Calculated properties

formula & symmetry & case & method & remark & result & experimental value \\
\hline
AuTlI4 & C2/m & at 2 GPa & hybrid DFT (HSE06) & - & onset of the high-absorption region (α ≥ 10/μm) 1.603 eV; reflectance R at λ = 589 nm 35.49 %; index of refraction n for 589 nm light 2.822; extinction coefficient κ (λ = 589 nm) 1.700; index of refraction n for 193 nm light 1.808; extinction coefficient κ (λ = 193 nm) 1.840 & - \\
monoclinic AgCd$_2$AlSe$_4$ & Cm & +1.5% strain applied along the [100] axis & DFT (r2SCAN) & - & cell volume per atom 26.9 Å³ per atom & - \\
trigonal Gd$_2$CN$_2$O$_2$ & P$\bar{3}$m1 & -0.75% biaxial strain parallel to (0001) & hybrid DFT (HSE06) & - & m$_e$* 0.75 m_e & - \\
WSeS & Imm2 & - & r2SCAN+D3(BJ) & - & E$_f$ -0.80 eV/atom & - \\
cubic PuPt$_2$ & Fd$\bar{3}$m & - & hybrid DFT (HSE06) & - & cell volume per atom 18.8 Å³ per atom & volume = 18.53 Å³/atom (diffraction) \\
cinnabar CdTe & P3$_1$21 & - & B3PW91 & doubtful & computed band gap 1.25 eV & CdTe (F-43m): band gap = 1.5 eV (single crystal, 300 K, photoacoustic absorption edge) \\
orthorhombic LaCe$_2$Fe$_3$Ge$_9$ & Fmm2 & +0.5% biaxial strain parallel to (001) & hybrid DFT (HSE06) & - & DOS near E$_F$ (about ±0.4 eV) 0.441 states/eV per atom & - \\
cubic Li$_3$SeH & Pm$\bar{3}$m & - & hybrid DFT (HSE06) & - & lattice parameter along the a axis 3.918 Å; ρ 2.783 g/cc; average distance from each atom to its closest neighbor 2.121 Å; shortest H nearest-neighbour distance 1.959 Å; d$_{max}$ from H to its first coordination shell 1.959 Å & a = 3.974 Å (cubic antiperovskite, 300 K, powder XRD) \\
NbPt2 & Fd-3m & on the lattice of NbNi2 & DFT (PBEsol) & - & bulk elastic modulus 813 GPa & - \\
triclinic PdS$_2$Br$_6$ & P$\bar{1}$ & - & rVV10 & - & cell volume per atom 28.7 Å³ per atom & - \\
tetragonal AuCu$_2$GeTe$_4$ & I$\bar{4}$2m & - & hybrid DFT (HSE06) & - & computed band gap 0.00 eV & - \\
tetragonal PtNi$_3$ & I4/mmm & ferromagnetic & SCAN+rVV10 & - & total magnetic moment per atom 0.71 Bohr magnetons per atom & Ni0.75Pt0.25 (alloy): saturation moment per atom = 0.44 μB \\
cubic MoCl$_3$ & Pm$\bar{3}$m & at 0.5 GPa & DFT (PBEsol) & - & index of refraction n for 193 nm light 1.227 & - \\
tetragonal Ag$_2$LiSbTe$_4$ & I$\bar{4}$2m & - & DFT (PBEsol) & - & E$_f$ -0.13 eV/atom & - \\
rhombohedral Al$_2$PbZrO$_6$ & R3 & ordered, space group R3, 50% unlike pairs & SevenNet-l3i5 (machine-learned potential) & - & E$_f$ -2.53 eV/atom & - \\
CrPt4 & P-1 & -2.4% biaxial strain in the (100) plane & DFT (PBEsol) & - & lattice parameter along the a axis 3.767 Å; b-axis length 4.742 Å; unit-cell parameter c 4.710 Å; ρ 19.55 g/cc; average distance from each atom to its closest neighbor 2.647 Å; shortest Pt nearest-neighbour distance 2.646 Å & - \\